Calculated properties

| compound | symmetry | functional | remark | highest optical phonon frequency at Γ [cm^-1] | experiment |
|---|---|---|---|---|---|
| rock-salt BaSe | Fm-3m | RPBE | without LO-TO splitting | 91 | highest zone-centre phonon 100 cm⁻¹ (infrared reflection TO mode) |